DFT results

According to HSE06, AlCoIrTa (R3m) (biaxially strained by -3% in the (110) plane, cell otherwise fixed) has a net moment of 0.0 μB per atom.

At the HSE06 level, Ni$_{2}$Pd$_{2}$GeSi (P4mm) shows a density of states within about 0.4 eV of the Fermi level of 0.131 states/eV per atom and a highest zone-centre vibration of the computed cell of 410.4 cm⁻¹.

At the BEEF-vdW level, SnSiSSe$_{3}$ (P3m1) shows a mean electron mass of 0.42 electron masses.

According to PBEsol, Cd$_{2}$GeSn$_{3}$Se$_{6}$ (C2/m) has an energy of formation of -0.4 eV per atom.

At the rVV10 level, 1T-NbTe$_{2}$ (uniaxially strained by +1.5% along [11$\bar{2}$0]) shows a calculated band gap of 0.0 eV. As measured, unstrained NbTe2 (C2/m) has a band gap of 0 eV (a metal, no gap).

According to HSE06, AlGa$_{2}$PSb$_{2}$ (P3m1) (remark: doubtful: it includes the strain energy of another functional's geometry) has an energy of formation of -0.3 eV per atom.

According to LDA, Zn$_{3}$CdSe$_{2}$STe (Cm) has a volume of 24 Å³ per atom.

According to GW (G0W0 from HSE06), GaBiSbInO6 (R3) (at 2 GPa) has a calculated band gap of 4.6 eV.

According to SevenNet-l3i5 (machine-learned potential), KRb2CuO2 (I4/mmm) (remark: without LO-TO splitting) has a top optical phonon of 616 cm⁻¹.

At the PBEsol level, Al$_{4}$N$_{3}$P (P$\bar{4}$3m) shows a bulk modulus of 156 GPa.

At the HSE12 level, WSi$_{3}$O$_{8}$ (Immm) shows a calculated band gap of 1.9 eV.

According to TASK, AlInB2PAs3 (Cm) has a mean electron mass of 0.26 electron masses.

At the PBEsol level, HfZnF$_{6}$ (R$\bar{3}$) (constrained to the ZnTiF$_{6}$ lattice) shows a lowest optical phonon at the zone centre (negative if imaginary) of 101.7 cm⁻¹, a mean electronic relative permittivity of 2.379, a long-wavelength refractive index (mean over directions) of 1.542 and a birefringence (extraordinary less ordinary index) of -0.004.

According to PET-MAD-S 1.6 (machine-learned potential), AgAuSn (F-43m) has a shear modulus (Hill average) of 7.49 GPa, a Young's modulus (Hill average) of 21.81 GPa, an elastic constant C11 of 88.54 GPa, an elastic constant C12 of 76.23 GPa, an elastic constant C44 of 8.55 GPa and a Poisson's ratio (Hill average) of 0.455.

At the PBEsol level, Bi$_{2}$Mg$_{2}$Ca (P$\bar{3}$m1) shows a lowest optical phonon at the zone centre (negative if imaginary) of 57.57 cm⁻¹, a mean lattice thermal conductivity at 300 K of 4.197 W/(m K), a lattice thermal conductivity across the c axis at 300 K of 4.048 W/(m K), a lattice thermal conductivity along the c axis at 300 K of 4.495 W/(m K) and a mean lattice thermal conductivity at 300 K with a single isotope of each element of 4.216 W/(m K). In the lab, it shows a thermal conductivity of 2.91 W/(m K) (polycrystal, 295 K, less the electrons' part, measured total less Wiedemann-Franz electronic part).

According to HSE06, MnCd$_{2}$O$_{3}$ (P6$_{3}$mc) (remark: not the ground state) has a density of states within about 0.4 eV of the Fermi level of 0.037 states/eV per atom, a spin polarisation near the Fermi level of 96.58 % and a largest spin moment on one atom of 4.282 μB.

At the PBEsol level, TlKO$_{2}$ (P$\bar{3}$m1) shows a hole mass (harmonic mean over directions) of 1.109 m_e, a shear modulus (Hill average) of 29.77 GPa, a Young's modulus (Hill average) of 79.22 GPa, an elastic constant C11 of 143.3 GPa and an elastic constant C12 of 64.87 GPa.

According to HLE17, AlCuNiMo (F$\bar{4}$3m) has a net moment of 0.5 μB per atom.

According to vdW-DF2, Al3NPAs (P3m1) (-1% uniaxial strain along [1-100]) has a volume of 19 Å³ per atom.

According to MACE-MPA-0 (machine-learned potential), Ni$_{2}$ScSi$_{2}$ (I4/mmm) has a highest zone-centre vibration of the computed cell of 430.8 cm⁻¹.

According to PET-OMat-S (machine-learned potential), AlIn$_{2}$PSb$_{2}$ (P3m1) has an energy of formation of -0.2 eV per atom.

At the SevenNet-l3i5 (machine-learned potential) level, Zn$_{6}$TiMg$_{2}$ (P6/mmm) shows a shear modulus (Hill average) of 19.97 GPa, a Young's modulus (Hill average) of 54.49 GPa, an elastic constant C11 of 105.3 GPa, an elastic constant C12 of 62.96 GPa, an elastic constant C13 of 44.94 GPa and an elastic constant C33 of 92.43 GPa.

At the PBEsol level, ordered InAl0.5Ga0.5BAs3 (P1) shows a bulk modulus of 78 GPa.

At the rVV10 level, Zr$_{3}$S$_{2}$Se$_{4}$ (R3) (uniaxially strained by -1% along [0001]) shows a lowest optical phonon at the zone centre (negative if imaginary) of 60.59 cm⁻¹.

At the r2SCAN level, hexagonal ZrO (P$\bar{6}$2m) (uniaxially strained by -0.8% along [1$\bar{1}$00]) shows a calculated band gap of 0.0 eV.

At the AM05 level, CaSrO$_{4}$ (C2) shows a mean electron mass of 1.21 electron masses.

At the PBEsol level, beta-Ga$_{2}$O$_{3}$ (uniaxially strained by -1.6% along [100]) shows a lowest optical phonon at the zone centre (negative if imaginary) of 104.8 cm⁻¹, a mean lattice thermal conductivity at 300 K of 15.84 W/(m K) and a mean lattice thermal conductivity at 300 K with a single isotope of each element of 15.99 W/(m K). Experiment gives unstrained Ga2O3 (β, C2/m) a thermal conductivity of 21 W/(m K).

At the HISS level, Zn$_{2}$BeHgS$_{2}$Se$_{2}$ (P2) shows a bulk modulus of 74 GPa.

According to r2SCAN, TiP4 (C2/m) has an electron-phonon coupling constant λ of 0.397 and an electrons' mean free path at 300 K of 7.030 nm.

According to r2SCAN+rVV10, Na$_{3}$HF$_{2}$ (P$\bar{3}$m1) has a volume of 12 Å³ per atom.

According to r2SCAN, AlGaSb$_{2}$ (R3m) (+1.2% (0001) biaxial strain) has a calculated smallest direct gap of 0.371 eV.

At the PBEsol level, theta-Al$_{2}$O$_{3}$ (+1% (001) biaxial strain) shows a volume of 10 Å³ per atom. Experiment gives unstrained Al2O3 (C2/m) a volume of 9.37 Å³/atom (diffraction).